DFT results

Calculations on CdO [I4/m, #87] with HSE (remark: without LO-TO splitting) yield a highest Γ-point phonon frequency of 562 cm⁻¹. Experimentally, CdO (rocksalt, Fm-3m) has a highest zone-centre phonon of 262 cm⁻¹ (infrared measurements). With GGA-PBEsol, we obtain for ordered AlAs₀.₄Sb₀.₆ [R3̄m, #166] (biaxially strained by -2% in the (112̄0) plane) (remark: without LO-TO splitting) a highest Γ-point phonon frequency of 291 cm⁻¹. Calculations on Al₂Fe₅ [R3̄m, #166] with GGA-PBEsol (remark: without LO-TO splitting) yield a highest Γ-point phonon frequency of 401 cm⁻¹. With GGA-PBEsol, we obtain for anatase TiO2 [I41/amd] (remark: without LO-TO splitting) a highest Γ-point phonon frequency of 618 cm⁻¹. Measurements on it find a highest zone-centre phonon of 639 cm⁻¹ (anatase, powder, Raman). With PET-MAD-S 1.6 (machine-learned potential), we obtain for Ba₆S₅Te [C2/m, #12] (remark: without LO-TO splitting) a highest Γ-point phonon frequency of 221 cm⁻¹. Calculations on W₅Ta [Cmmm, #65] (under 1.5 GPa) with CHGNet 0.3.0 (machine-learned potential) (remark: without LO-TO splitting) yield a highest Γ-point phonon frequency of 127 cm⁻¹. Calculations on Sc₆Ca₄O₁₃ [I4̄3m, #217] with GGA-PBEsol (remark: without LO-TO splitting) yield a highest Γ-point phonon frequency of 683 cm⁻¹. With PET-MAD-S 1.6 (machine-learned potential), we obtain for In₃BP₂As₂ [Amm2, #38] (remark: without LO-TO splitting) a highest Γ-point phonon frequency of 551 cm⁻¹. Calculations on GaPd₃Ba₂ [Pmm2, #25] with r²SCAN (remark: without LO-TO splitting) yield a highest Γ-point phonon frequency of 206 cm⁻¹. With PET-OMat-S (machine-learned potential), we obtain for Al₂ZnZr [P4/mmm, #123] (remark: without LO-TO splitting) a highest Γ-point phonon frequency of 318 cm⁻¹. Calculations on Mo₂TiWTe₈ [Pmm2, #25] (under 0.5 GPa) with rVV10 (remark: without LO-TO splitting) yield a highest Γ-point phonon frequency of 267 cm⁻¹. Calculations on La3CSb [Pm-3m] with LDA (remark: without LO-TO splitting) yield a highest Γ-point phonon frequency of 286 cm⁻¹.